Simulation summary

Compound, Space group, Case, Functional, Remark, Result, experiment
tetragonal Cu2InO4, "I41/a, tetragonal", "neutral Cu_In, 28 atoms per supercell", PBEsol, -, density of states within about 0.4 eV of the Fermi level 0.446 states/eV per atom; spin polarisation near the Fermi level -2.89 %; net spin moment of the cell 0.330 μB; largest spin moment on one atom 0.250 μB, -
hexagonal Y3PtAl3Si2, "P-62m, hexagonal", "(10-10) surface, d_slab = 5.9 Å", MS-B86bl, -, density of states within about 0.2 eV of the Fermi level 0.327 states/eV per atom, -
orthorhombic Rb2RhCo2S4, "Fmmm, orthorhombic", "Fe_Co, 1 out of 8", HSE06, -, calculated widest gap near the Fermi level 1.532 eV; calculated gap between filled and empty levels 1.532 eV; net spin moment of the cell 13 μB; largest spin moment on one atom 2.322 μB, -
orthorhombic NiCuAl, "Cmcm, orthorhombic", "(001) surface, d_slab = 9.5 Å", HSE06, -, calculated band gap 0.0 eV, -
SnGeSeTe, R3m, -, PET-MAD-S 1.6 (machine-learned potential), doubtful: it relaxed to a cell whose proportions differ from the given one's by over 8%, volume 28 Å³/atom, -
In5AlN3As3, Cm, "Si substituting for As (site 2 of 3), 1 in 9", mBEEF, -, density of states within about 0.4 eV of the Fermi level 0.092 states/eV per atom, -
rhombohedral GaBiTe2, "R-3m, rhombohedral", "S_Te, 1 out of 14", r2SCAN+rVV10+SOC, doubtful, substitution energy -0.2 eV, -
cubic Pt3In8Ga, "Pm-3m, cubic", "neutral In_Pt, 24 atoms per supercell", r2SCAN, -, density of states within about 0.4 eV of the Fermi level 0.293 states/eV per atom, -
tetragonal CaPdIn6, "P4/mmm, tetragonal", -, r2SCAN, -, density of states within about 0.4 eV of the Fermi level 0.311 states/eV per atom, -
monoclinic Ni2CuAl3, "P21/m, monoclinic", "neutral Cu_Ni (site 2 of 2), 24 atoms per supercell", PBEsol, -, density of states within about 0.4 eV of the Fermi level 0.270 states/eV per atom, -
tetragonal aluminum selenide, "I41md, tetragonal", "In_Al, 1 out of 16", r2SCAN, -, lattice constant a 7.124 Å; lattice constant c 11.12 Å; mean distance from the doped site to its 4 nearest neighbours 2.609 Å; change in volume per atom 1.305 %, -
NaFeGe2O6, C2/c, "(001) surface, 10.5 Å film", MACE-MPA-0 (machine-learned potential), not the ground state, surface energy 1.0 J/m2, -
orthorhombic In2GaP2Sb, "Imm2, orthorhombic", -, PET-OMat-S (machine-learned potential), -, formation energy -0.2 eV/atom, -
orthorhombic CuAlSTe, "I212121, orthorhombic", "N_S, 1 out of 8", r2SCAN, doubtful, substitution energy 1.5 eV, -
tetragonal strontium ferromolybdate, "I4/m, tetragonal", -, PBEsol, -, net magnetic moment 0.4 μB/atom, saturation moment per atom 0.36 μB (double perovskite)
monoclinic Ru5Rh7, "P2/m, monoclinic", "neutral V_Rh (next to 10 Rh and 2 Ru), 24 atoms per supercell", vdW-DF, -, density of states within about 0.4 eV of the Fermi level 1.169 states/eV per atom, -
tetragonal LiCdPSe4, "I-4, tetragonal", "(100) surface, d_slab = 15.4 Å", HISS+SOC, -, electron affinity 3.6 eV, -
wolframite-type nickel molybdate, -, "Nb_Ni, 1 out of 4", HSE06, not the ground state; doubtful, calculated widest gap near the Fermi level 1.276 eV; calculated gap between filled and empty levels 0.000 eV; net spin moment of the cell 3 μB; largest spin moment on one atom 1.683 μB, "undoped NiMoO4 (P2/c): band gap 1.7 eV (polycrystal, 295 K, optical reflectance edge)"
chalcopyrite silver aluminum telluride, -, "Ti_Al, 1 out of 8", HSE06, -, calculated widest gap near the Fermi level 1.827 eV; calculated gap between filled and empty levels 1.827 eV; net spin moment of the cell 1 μB; largest spin moment on one atom 0.926 μB, "undoped AgAlTe2 (chalcopyrite, I-42d): band gap 2.27 eV (300 K)"
orthorhombic In4Ga4As3Sb5, "Pmm2, orthorhombic", "neutral As_i, 32-atom cell, chemical potentials of the pure elements", WC, doubtful: it includes the strain energy of another functional's geometry, formation energy 2.1 eV, -
tetragonal BaInAlTe4, "P4/nbm, tetragonal", -, PBEsol, -, mean electron effective mass 0.22 m_e, -
AlB2-type ScB2, P6/mmm, "Zn substituting for Sc, 1 in 8", vdW-DF3-opt1, -, density of states within about 0.4 eV of the Fermi level 0.269 states/eV per atom, -
CaRh3GaGe, P-6m2, "Li substituting for Ga, 1 in 6", r2SCAN, -, density of states within about 0.4 eV of the Fermi level 0.474 states/eV per atom, -
MgCdZnSe3, P63mc, -, GAM, -, mean electron effective mass 0.12 m_e, -
hexagonal MgZrAl, "P-62m, hexagonal", "(10-10) surface, d_slab = 13.6 Å", r2SCAN, -, density of states within about 0.2 eV of the Fermi level 0.768 states/eV per atom, -
SrCaSn, F-43m, "(110) surface, 16.3 Å film", HSEsol, doubtful: it includes the strain energy of another functional's geometry, surface energy 0.6 J/m2, -
kononovite (NaMgSO4F), -, "neutral V_F, 32-atom cell, chemical potentials of the pure elements", LAK, doubtful: it includes the strain energy of another functional's geometry, formation energy 7.3 eV, -
monoclinic Ti3In2Se6, "C2/m, monoclinic", -, PBEsol, -, lattice constant a 6.137 Å; lattice constant b 10.64 Å; lattice constant c 7.928 Å, -
α-V2O5, Pmmn, "H substituting for O (1-fold site), 1 in 20", PBEsol, "doubtful: the moment doesn't fit the electron count, so bands are partly filled on this k-mesh", calculated widest gap near the Fermi level 1.356 eV; calculated gap between filled and empty levels 0.000 eV, "undoped V2O5 (Pmmn): optical gap 2.31 eV (powder, diffuse reflectance)"
hP12-WB2, P63/mmc, "Cd substituting for W, 1 in 16", HSE06, -, substitution energy 4.3 eV, -
trigonal Ga3AlTeSe3, "P3m1, trigonal", "Br_Te (next to 3 Al), 1 out of 6", rVV10, -, calculated gap between filled and empty levels 0.000 eV, -
monoclinic RbCaBrI2, "P21/m, monoclinic", -, PBEsol, -, lowest optical phonon at the zone centre (negative if imaginary) 33.31 cm⁻¹, -